the bismuth manganese selenide Bi$_2$MnSe$_4$ (No. 12) was studied in r2SCAN+rVV10, where its density ρ equals 7.09 g/cc, its decomposition energy (negative if stable) equals 1 meV per atom and its cohesive energy equals 3.34 eV per atom.
the strontium yttrium iron oxide SrYFe$_2$O$_5$ (No. 123) was studied in r²SCAN, where its E$_{form}$ equals -2.55 eV per atom.
Experimentally, GdAlO3 (Pnma) has a volume of 10.38 Å³/atom (295 K, diffraction). the gadolinium aluminum oxide GdAlO$_3$ (No. 140) was studied in r²SCAN, where its mean atomic volume equals 10.2 A^3/atom.
the lanthanum tungsten nitride La$_3$W$_2$N$_6$ (No. 139) was studied in r²SCAN, where its mean atomic volume equals 14.6 A^3/atom.